{"formula": "delafossite CuLaO2", "case": "(0001) biaxial strain, ε = -1.2%", "xc": "PBEsol+U", "remark": "without LO-TO splitting", "highest optical phonon frequency at Γ [1/cm]": 638, "observed": "unstrained CuLaO2 (3-layer polytype, R-3m): highest zone-centre phonon 652 cm⁻¹ (powder, Raman)"}
{"formula": "HLiSZn", "sg": "No. 166", "xc": "r²SCAN+D3(BJ)-ATM+SOC", "calculated band-gap energy [eV]": 3.11}
{"formula": "SrMg2In intermetallic", "sg": "No. 216", "xc": "LDA", "remark": "doubtful", "DOS within ~0.2 eV of E_F [states/eV per atom]": 0.398, "average Fermi velocity [10⁵ m/s]": 7.111}
{"formula": "AgNiZn2 intermetallic", "sg": "No. 123", "xc": "r²SCAN+rVV10", "average volume per atom [Å^3/atom]": 13.3}
{"formula": "hafnium vanadium boride (HfV2B6)", "sg": "No. 191", "xc": "LDA", "average volume per atom [Å^3/atom]": 8.3}
{"formula": "BrCa2LiO2", "sg": "No. 166", "xc": "r²SCAN", "average volume per atom [Å^3/atom]": 18.8}
{"formula": "L10 NiPd", "sg": "P4/mmm", "xc": "PBEsol", "lowest zone-center optical phonon frequency (negative if imaginary) [1/cm]": 193.5}
{"formula": "TaNb3AsBi3", "sg": "Pmm2", "case": "+2.4% uniaxial strain along [010], other dimensions held", "xc": "HISS", "calculated band-gap energy [eV]": 0.00}
{"formula": "Al2Ba2MoO9Sr", "sg": "No. 164", "xc": "PBEsol", "B_0 [GPa]": 160}
{"formula": "SSnTe", "sg": "No. 12", "case": "(100) biaxial strain, ε = +1.6%", "xc": "r²SCAN+rVV10", "longest Sn bond length in the first coordination shell [Å]": 2.918, "relative change in the (100) interplanar spacing [%]": -1.586}
{"formula": "magnesium beryllium arsenide (MgBe2As2)", "sg": "No. 164", "xc": "PET-OMat-S (machine-learned potential)", "average volume per atom [Å^3/atom]": 16.1}
{"formula": "AgZnVO4", "sg": "I-4", "xc": "TASK", "electron effective mass [m₀]": 1.51}
{"formula": "dipotassium tetrachlorozincate (K2ZnCl4)", "sg": "No. 139", "case": "in the unit cell of Rb2ZnCl4", "xc": "PBEsol", "remark": "without LO-TO splitting", "highest optical phonon frequency at Γ [1/cm]": 218}
{"formula": "Mg2Cd4TeSSe4", "sg": "C2/m", "case": "-1.5% biaxial strain in the (001) plane", "xc": "HSE06", "average volume per atom [Å^3/atom]": 22.2}
{"formula": "Nb10CoRh", "sg": "C2/m", "case": "-1.5% biaxial strain in the (100) plane", "xc": "PET-OMat-S (machine-learned potential)", "lowest zone-center optical phonon frequency (negative if imaginary) [1/cm]": 62.12}
{"formula": "AlBN2", "sg": "R3m", "case": "at 10 GPa", "xc": "PBEsol", "average volume per atom [Å^3/atom]": 7.9}
{"formula": "ordered Bi2Se0.5Te2.5", "sg": "No. 166", "case": "-1.6% axial strain in the [1-100] direction", "xc": "r²SCAN+rVV10", "remark": "without LO-TO splitting", "highest optical phonon frequency at Γ [1/cm]": 155}
{"formula": "S3Se2TeTi3", "sg": "No. 146", "case": "at p = 2 GPa", "xc": "rVV10", "average volume per atom [Å^3/atom]": 21.1}
{"formula": "LuO2SSc", "sg": "No. 99", "xc": "r²SCAN", "average volume per atom [Å^3/atom]": 16.6}
{"formula": "TlHIBr", "sg": "Ima2", "xc": "HISS", "remark": "doubtful: it includes the strain energy of another functional's geometry", "excess enthalpy over a mechanical mixture of I4/mcm TlHBr2 and I4/mcm TlHI2 [meV per atom]": -9.431}
{"formula": "alpha-carbon monoxide", "case": "at p = 0.5 GPa", "xc": "r²SCAN+D3(BJ)", "remark": "doubtful: two programs disagree under rVV10", "average volume per atom [Å^3/atom]": 18.8}
{"formula": "cobalt monoboride (CoB)", "sg": "No. 194", "case": "in the unit cell of PtB", "xc": "PBEsol", "remark": "without LO-TO splitting", "highest optical phonon frequency at Γ [1/cm]": 764}
{"formula": "Sr3V2O6", "sg": "I4/mmm", "xc": "r²SCAN", "average volume per atom [Å^3/atom]": 13.6}
{"formula": "PtPdIn", "sg": "C2/m", "xc": "PBEsol", "formation energy from the elements [eV per atom]": -0.47}